[DFT (LDA)] Ti2SiGe (C2/m): V/N = 14 Å3/atom
[DFT (PBEsol)] rocksalt scandium nitride: V/N = 11 Å3/atom [lab value: volume = 10.94 Å³/atom (diffraction)]
[DFT (r2SCAN)] In4Se3S (P-3m1), 17% unlike-species pairs, P-3m1 ordering: reciprocal of the direction-averaged inverse hole effective mass = 0.257 m₀
[DFT (PBE)] Ag6NiCo6Si2 (Fd-3m): enthalpy of formation = 0.4 eV per atom
[HSE06@PBE] MgZnO2 (P3m1), +3% biaxial strain in the (0001) plane: computed minimum vertical band gap = 3.543 eV [lab value: MgZnO2 (alloy, P63mc): band gap = 4.5 eV (film)]
[r²SCANh] AlBN2 (P3m1): computed minimum vertical band gap = 6.236 eV
[DFT (PBEsol)] Ge5C3 (P3m1), at 8 GPa: density of states within about 0.2 eV of the Fermi energy = 0.351 states/eV per atom
[DFT (PBEsol)] V2S2SeTe, two-dimensional structure: density of states within about 0.2 eV of the Fermi energy = 0.566 states/eV per atom, near-E_F spin polarization = -37.44 %, highest spin moment of any atom = 0.649 μB
[r²SCAN+rVV10] TiSnSe3Te (P2_1/m): computed E_g = 0.0 eV
[DFT (PBE)] tetrairon nitride (Fe4N) (Pm-3m): net magnetization = 2.0 Bohr magnetons per atom [lab value: saturation moment per atom = 1.8 μB (γ', 0 K)]
[DFT (PBEsol)] zincblende aluminum phosphide (F-43m): reciprocal of the direction-averaged inverse hole effective mass = 0.343 m₀
[PW91] alpha-quartz GeO2 (P3221): enthalpy of formation = -1.6 eV per atom [lab value: formation enthalpy = -550 kJ/mol (298 K, thermochemical tables)]